LDA gives CoNiSi2 (space group No. 31) a formation enthalpy of -0.63 eV/atom.

PBE predicts that In2GaAs3 (space group No. 9) (remark: doubtful: it includes the strain energy of another functional's geometry) has a formation enthalpy of -0.26 eV/atom.

RPBE predicts that RhSi (space group No. 14) (remark: doubtful: it includes the strain energy of another functional's geometry) has a formation enthalpy of -0.74 eV/atom. In experiments on RhSi (P213), the formation enthalpy is -122.17 kJ/mol.

LDA gives SrPbHfRuO6 (space group No. 47) (remark: doubtful: it includes the strain energy of another functional's geometry) a formation enthalpy of -2.65 eV/atom.

PET-MAD-S 1.6 (machine-learned potential) gives IrCuGe2 (space group No. 58) a formation enthalpy of -0.19 eV/atom.

LDA predicts that ordered Si0.5Ge2.5N4 (space group No. 82) (remark: doubtful: it includes the strain energy of another functional's geometry) has a formation enthalpy of -0.58 eV/atom.

PBEsol predicts that Fe3Co4Ni (space group No. 38) has a formation enthalpy of 0.06 eV/atom.

LAK gives HfWN2O2 (space group Pc) (remark: doubtful: it includes the strain energy of another functional's geometry) a formation enthalpy of -1.98 eV/atom.

LAK gives ordered Hf0.5Ti0.5O2 (space group No. 11) (remark: doubtful: it includes the strain energy of another functional's geometry) a formation enthalpy of -3.59 eV/atom. In experiments on HfTiO4 (orthorhombic alpha-PbO2 type, disordered, Pbcn), the formation enthalpy is -2034 kJ/mol (powder, 298 K, oxide-melt solution calorimetry with tabulated oxide enthalpies).

PBEsol gives TlAlSe2 (space group I4/mcm) a formation enthalpy of -0.70 eV/atom.

r²SCAN predicts that KLiTaNbO6 (space group No. 146) (remark: doubtful: it includes the strain energy of another functional's geometry) has a formation enthalpy of -2.77 eV/atom.

PBEsol gives ordered Hf0.5Zr0.5C (space group No. 123) (remark: doubtful: it includes the strain energy of another functional's geometry) a formation enthalpy of -0.97 eV/atom.

MACE-MPA-0 (machine-learned potential) gives MgCdZn2O4 (space group No. 8) a formation enthalpy of -1.74 eV/atom.

PET-OMAD-S+D3(BJ) (machine-learned potential) predicts that a two-dimensional (2D) nanosheet of WMoS2Se2 (space group No. 6) (layer number N = 1) has a formation enthalpy of -0.68 eV/atom.

PBE predicts that Hf3ZrO8 (space group P1) has a formation enthalpy of -3.51 eV/atom.

vdW-DF-C09 gives ordered W0.5Mo0.5O3 (space group No. 6) a formation enthalpy of -2.18 eV/atom.

PBE gives WTiN2 (space group No. 164) a formation enthalpy of -0.90 eV/atom.

PET-OMat-S (machine-learned potential) gives ZnSiN2 (space group No. 156) a formation enthalpy of -0.52 eV/atom.

PET-MAD-S 1.6 (machine-learned potential) gives Tl6SiGeF14 (space group No. 65) a formation enthalpy of -2.54 eV/atom.

revPBE gives NaBiO2 (space group C2/c) a formation enthalpy of -1.27 eV/atom.

RPBE predicts that akimotoite (MgSiO3) (remark: doubtful: it includes the strain energy of another functional's geometry) has a formation enthalpy of -2.43 eV/atom. When it is measured, the formation enthalpy is -1486.6 kJ/mol, or -3.0815 eV/atom (ilmenite, 298.15 K).

PBE predicts that PbAs2O6 (space group No. 162) has a formation enthalpy of -1.22 eV/atom.

PET-MAD-S 1.6 (machine-learned potential) predicts that Hf5ZrCN5 (space group No. 8) has a formation enthalpy of -1.83 eV/atom.

TPSS gives 3R-MoSe2 (space group No. 160) (remark: doubtful: it includes the strain energy of another functional's geometry) a formation enthalpy of -0.67 eV/atom. When MoSe2 (P63/mmc) is measured, the formation enthalpy is -234.4 kJ/mol (298 K, fluorine combustion calorimetry).

LDA predicts that Ga2BP3 (space group No. 9) has a formation enthalpy of -0.33 eV/atom.

TPSS predicts that Sr2TiSnO6 (space group P4/mmm) (remark: doubtful: it includes the strain energy of another functional's geometry) has a formation enthalpy of -2.76 eV/atom.

r²SCAN predicts that Y7InO12 (space group No. 6) has a formation enthalpy of -3.58 eV/atom.

PBEsol gives RuCuAl2 (space group No. 67) a formation enthalpy of -0.48 eV/atom.

PBEsol predicts that ordered Cd0.75Hg0.25S (space group No. 8) has a formation enthalpy of -0.51 eV/atom.

PBEsol gives HfMoN2O2 (space group C2/m) a formation enthalpy of -1.69 eV/atom.

PET-MAD-S 1.6 (machine-learned potential) gives ordered Ge2.5Si1.5C (space group No. 8) a formation enthalpy of 0.33 eV/atom.

PBE predicts that LiBiO3 (space group No. 167) has a formation enthalpy of -1.18 eV/atom.